DFT results

DFT-r2SCAN gives K₂BaTa₂O₇ in No. 139 a B/G ratio of 1.84, a speed of sound (longitudinal) of 5.41 km/s, a transverse sound velocity of 3.04 km/s, an average speed of sound of 3.38 km/s, a Debye temperature T_D of 410 K and a theoretical minimum κ_L of 1.1 W/m-K. DFT-r2SCAN predicts that Sc₄Ir₂PtZn in No. 166 (remark: metallic, and in good metals electrons carry most of the heat) has a B/G ratio of 2.49, a speed of sound (longitudinal) of 4.74 km/s, a transverse sound velocity of 2.42 km/s, an average speed of sound of 2.71 km/s, a Debye temperature T_D of 313 K and a theoretical minimum κ_L of 0.80 W/m-K. DFT-r2SCAN gives CeCu2In in Fm-3m (remark: metallic, and in good metals electrons carry most of the heat) a B/G ratio of 2.11, a speed of sound (longitudinal) of 3.96 km/s, a transverse sound velocity of 2.14 km/s, an average speed of sound of 2.38 km/s, a Debye temperature T_D of 265 K and a theoretical minimum κ_L of 0.64 W/m-K. DFT-r2SCAN predicts that YCoAl₁₁ in No. 12 (remark: metallic, and in good metals electrons carry most of the heat) has a B/G ratio of 2.24, a speed of sound (longitudinal) of 6.67 km/s, a transverse sound velocity of 3.53 km/s, an average speed of sound of 3.95 km/s, a Debye temperature T_D of 464 K and a theoretical minimum κ_L of 1.2 W/m-K. DFT-r2SCAN predicts that FeIr3 in Cmmm (remark: metallic, and in good metals electrons carry most of the heat) has a B/G ratio of 1.83, a speed of sound (longitudinal) of 5.34 km/s, a transverse sound velocity of 3.00 km/s, an average speed of sound of 3.34 km/s, a Debye temperature T_D of 414 K and a theoretical minimum κ_L of 1.1 W/m-K. DFT-r2SCAN predicts that Zr4CuAl in P4/mcc (remark: metallic, and in good metals electrons carry most of the heat) has a B/G ratio of 5.01, a speed of sound (longitudinal) of 4.59 km/s, a transverse sound velocity of 1.82 km/s, an average speed of sound of 2.07 km/s, a Debye temperature T_D of 226 K and a theoretical minimum κ_L of 0.62 W/m-K. In the lab, AgBiSe2 (alloy, Fm-3m) shows a longitudinal speed of sound of 2.889 km/s (ultrasonic measurement), a transverse speed of sound of 1.459 km/s (ultrasonic measurement) and a mean speed of sound of 1.636 km/s (Debye average of measured ultrasonic speeds). r2SCAN+rVV10 predicts that AgBiSe₂ in No. 43 has a B/G ratio of 2.64, a speed of sound (longitudinal) of 2.98 km/s, a transverse sound velocity of 1.49 km/s, an average speed of sound of 1.68 km/s, a Debye temperature T_D of 171 K and a theoretical minimum κ_L of 0.39 W/m-K. DFT-r2SCAN gives TmPd₂Si in No. 62 (remark: metallic, and in good metals electrons carry most of the heat) a B/G ratio of 2.56, a speed of sound (longitudinal) of 4.66 km/s, a transverse sound velocity of 2.36 km/s, an average speed of sound of 2.65 km/s, a Debye temperature T_D of 307 K and a theoretical minimum κ_L of 0.79 W/m-K. DFT-r2SCAN gives Hf₆Zn₂₃Si in No. 225 (remark: metallic, and in good metals electrons carry most of the heat) a B/G ratio of 1.80, a speed of sound (longitudinal) of 4.65 km/s, a transverse sound velocity of 2.63 km/s, an average speed of sound of 2.92 km/s, a Debye temperature T_D of 352 K and a theoretical minimum κ_L of 0.90 W/m-K. DFT-r2SCAN predicts that Y6As3PSe2 in C2/m (remark: metallic, and in good metals electrons carry most of the heat) has a B/G ratio of 1.47, a speed of sound (longitudinal) of 5.42 km/s, a transverse sound velocity of 3.24 km/s, an average speed of sound of 3.58 km/s, a Debye temperature T_D of 369 K and a theoretical minimum κ_L of 0.79 W/m-K. DFT-r2SCAN predicts that RuPd₃As₂ in No. 72 (remark: metallic, and in good metals electrons carry most of the heat) has a B/G ratio of 5.17, a speed of sound (longitudinal) of 4.32 km/s, a transverse sound velocity of 1.69 km/s, an average speed of sound of 1.92 km/s, a Debye temperature T_D of 227 K and a theoretical minimum κ_L of 0.68 W/m-K. r2SCAN+U predicts that Ba₃BiFe₂O₈ in No. 164 has a B/G ratio of 2.27, a speed of sound (longitudinal) of 4.73 km/s, a transverse sound velocity of 2.49 km/s, an average speed of sound of 2.79 km/s, a Debye temperature T_D of 325 K and a theoretical minimum κ_L of 0.83 W/m-K. DFT-r2SCAN predicts that SrRuGa₃ in No. 12 (remark: metallic, and in good metals electrons carry most of the heat) has a B/G ratio of 2.02, a speed of sound (longitudinal) of 4.68 km/s, a transverse sound velocity of 2.56 km/s, an average speed of sound of 2.85 km/s, a Debye temperature T_D of 312 K and a theoretical minimum κ_L of 0.73 W/m-K. r2SCAN+rVV10 gives KCuTe in P63/mmc a B/G ratio of 1.54, a speed of sound (longitudinal) of 3.78 km/s, a transverse sound velocity of 2.23 km/s, an average speed of sound of 2.47 km/s, a Debye temperature T_D of 242 K and a theoretical minimum κ_L of 0.50 W/m-K. r2SCAN+rVV10 predicts that C₈H₈Cl₂CoN₂S₂ in No. 15 has a B/G ratio of 2.05, a speed of sound (longitudinal) of 4.01 km/s, a transverse sound velocity of 2.18 km/s, an average speed of sound of 2.43 km/s, a Debye temperature T_D of 314 K and a theoretical minimum κ_L of 0.87 W/m-K. DFT-r2SCAN gives Hf₃Zr₂Bi₂ in No. 12 (remark: metallic, and in good metals electrons carry most of the heat) a B/G ratio of 2.20, a speed of sound (longitudinal) of 3.80 km/s, a transverse sound velocity of 2.02 km/s, an average speed of sound of 2.26 km/s, a Debye temperature T_D of 234 K and a theoretical minimum κ_L of 0.53 W/m-K. DFT-r2SCAN gives Nb₂FeRuSb₂ in No. 6 a B/G ratio of 2.28, a speed of sound (longitudinal) of 5.68 km/s, a transverse sound velocity of 2.99 km/s, an average speed of sound of 3.34 km/s, a Debye temperature T_D of 377 K and a theoretical minimum κ_L of 0.93 W/m-K. DFT-r2SCAN predicts that ZrRuIn5 in P4/mmm (remark: metallic, and in good metals electrons carry most of the heat) has a B/G ratio of 2.30, a speed of sound (longitudinal) of 4.26 km/s, a transverse sound velocity of 2.23 km/s, an average speed of sound of 2.50 km/s, a Debye temperature T_D of 267 K and a theoretical minimum κ_L of 0.63 W/m-K. DFT-r2SCAN predicts that Ti₃TaRu₄ in No. 139 (remark: metallic, and in good metals electrons carry most of the heat) has a B/G ratio of 2.03, a speed of sound (longitudinal) of 6.25 km/s, a transverse sound velocity of 3.41 km/s, an average speed of sound of 3.80 km/s, a Debye temperature T_D of 462 K and a theoretical minimum κ_L of 1.2 W/m-K. r2SCAN+rVV10 gives Hg₄CdTe₅ in No. 156 a B/G ratio of 3.35, a speed of sound (longitudinal) of 2.83 km/s, a transverse sound velocity of 1.31 km/s, an average speed of sound of 1.48 km/s, a Debye temperature T_D of 135 K and a theoretical minimum κ_L of 0.28 W/m-K. As measured, TaSe2 (1T, commensurate CDW (star-of-David), triclinic AC stacking, P-1) has a Debye temperature of 206 K (single crystal, calorimetric, specific heat). r2SCAN+rVV10 gives TaSe₂ in No. 6 a B/G ratio of 1.59, a speed of sound (longitudinal) of 3.21 km/s, a transverse sound velocity of 1.88 km/s, an average speed of sound of 2.08 km/s, a Debye temperature T_D of 220 K and a theoretical minimum κ_L of 0.49 W/m-K. DFT-r2SCAN gives Ba₃MgGe₂O₈ in No. 164 a B/G ratio of 1.81, a speed of sound (longitudinal) of 5.41 km/s, a transverse sound velocity of 3.05 km/s, an average speed of sound of 3.39 km/s, a Debye temperature T_D of 410 K and a theoretical minimum κ_L of 1.1 W/m-K. DFT-r2SCAN predicts that Ba₃Cu₂O₆ in No. 139 has a B/G ratio of 2.04, a speed of sound (longitudinal) of 5.12 km/s, a transverse sound velocity of 2.79 km/s, an average speed of sound of 3.11 km/s, a Debye temperature T_D of 374 K and a theoretical minimum κ_L of 0.97 W/m-K. DFT-r2SCAN gives Zr₃NiPt₂Zn₃ in No. 189 (remark: metallic, and in good metals electrons carry most of the heat) a B/G ratio of 3.41, a speed of sound (longitudinal) of 4.60 km/s, a transverse sound velocity of 2.11 km/s, an average speed of sound of 2.38 km/s, a Debye temperature T_D of 277 K and a theoretical minimum κ_L of 0.75 W/m-K. r2SCAN+rVV10 predicts that La₆GeSb₅ in No. 12 (remark: metallic, and in good metals electrons carry most of the heat) has a B/G ratio of 2.12, a speed of sound (longitudinal) of 3.89 km/s, a transverse sound velocity of 2.09 km/s, an average speed of sound of 2.34 km/s, a Debye temperature T_D of 215 K and a theoretical minimum κ_L of 0.43 W/m-K. DFT-r2SCAN gives Zr₃RhPdAuZn₃ in No. 174 (remark: metallic, and in good metals electrons carry most of the heat) a B/G ratio of 2.80, a speed of sound (longitudinal) of 4.73 km/s, a transverse sound velocity of 2.33 km/s, an average speed of sound of 2.61 km/s, a Debye temperature T_D of 300 K and a theoretical minimum κ_L of 0.78 W/m-K. r2SCAN+rVV10 predicts that GaCl₂ in No. 52 has a B/G ratio of 2.26, a speed of sound (longitudinal) of 2.99 km/s, a transverse sound velocity of 1.58 km/s, an average speed of sound of 1.76 km/s, a Debye temperature T_D of 177 K and a theoretical minimum κ_L of 0.39 W/m-K. DFT-r2SCAN predicts that delafossite PrCuO₂ has a B/G ratio of 4.17, a speed of sound (longitudinal) of 5.20 km/s, a transverse sound velocity of 2.22 km/s, an average speed of sound of 2.51 km/s, a Debye temperature T_D of 287 K and a theoretical minimum κ_L of 0.79 W/m-K. DFT-r2SCAN gives La₂Pd₄ZnAs₃ in No. 115 (remark: metallic, and in good metals electrons carry most of the heat) a B/G ratio of 3.30, a speed of sound (longitudinal) of 4.32 km/s, a transverse sound velocity of 2.01 km/s, an average speed of sound of 2.26 km/s, a Debye temperature T_D of 251 K and a theoretical minimum κ_L of 0.64 W/m-K. DFT-r2SCAN predicts that Sc₂MgZr₂ in No. 164 (remark: metallic, and in good metals electrons carry most of the heat) has a B/G ratio of 1.85, a speed of sound (longitudinal) of 5.19 km/s, a transverse sound velocity of 2.91 km/s, an average speed of sound of 3.24 km/s, a Debye temperature T_D of 334 K and a theoretical minimum κ_L of 0.74 W/m-K. r2SCAN+U predicts that Ca₅Co₃Si₄O₁₆ in No. 2 has a B/G ratio of 2.17, a speed of sound (longitudinal) of 7.17 km/s, a transverse sound velocity of 3.83 km/s, an average speed of sound of 4.28 km/s, a Debye temperature T_D of 548 K and a theoretical minimum κ_L of 1.5 W/m-K. r2SCAN+rVV10 gives C8H5BrO4 in P-1 a B/G ratio of 2.00, a speed of sound (longitudinal) of 3.88 km/s, a transverse sound velocity of 2.12 km/s, an average speed of sound of 2.37 km/s, a Debye temperature T_D of 321 K and a theoretical minimum κ_L of 0.94 W/m-K.